GGA-PBEsol gives TaAs (I4₁md) (P = 8 GPa) a second-order elastic constant C44 of 102.8 GPa, a ν_VRH of 0.292, a longitudinal wave velocity of the polycrystalline aggregate of 5.352 km s⁻¹, a vt (polycrystal) of 2.899 km s⁻¹ and a Debye temperature ΘD from the average sound velocity of 378.8 K.
MS-B86bl gives IrPd₅Mo₂ (Amm2) a density of states within about 0.2 eV of the Fermi energy of 0.718 states/eV per atom.
r²SCAN gives Bi₂BaO₆ (P3̄1m) a volume per atom of 18 Å^3/atom.
HSE predicts that Ir₂Ti₂Y (Fmmm) has a calculated band-gap energy of 0.0 eV.
MACE-MPA-0 (machine-learned potential) predicts that ZrLa₂MgO₆ (C2/m) has a bulk modulus K of 127 GPa.
HSE predicts that Na3Sr3AsSb2 (P-62m) (on the lattice of Na3Ba3AsSb2) has a lowest zone-center optical phonon frequency (negative if imaginary) of 63.40 cm⁻¹.
r2SCAN+rVV10 gives Y₂GeO₅ (Cmc2₁) a calculated band-gap energy of 2.8 eV.
vdW-DF-C09 gives MnAu5 (Cmmm) (remark: doubtful: it includes the strain energy of another functional's geometry) an E_form of 0.0 eV per atom.
r2SCAN+SOC predicts that BiLiCs₂Cl₆ (Fm3̄m) has a volume per atom of 30 Å^3/atom.
r²SCAN gives Si₅C (I4̄m2) a volume per atom of 16 Å^3/atom.
GGA-PBEsol predicts that V₂TiCN₂ (P3̄m1) has a density of states within about 0.2 eV of the Fermi energy of 0.602 states/eV per atom, a Hill shear modulus of 206.1 GPa, an aggregate Young's modulus Y (VRH) of 509.0 GPa, a second-order elastic constant C11 of 579.7 GPa, a second-order elastic constant C12 of 166.8 GPa and a second-order elastic constant C13 of 209.0 GPa.
optB88-vdW gives NbInSr₂O₆ (Fm3̄m) a volume per atom of 14 Å^3/atom. Experiment gives NbInSr2O6 (P21/c) a volume of 13.36 Å³/atom (diffraction).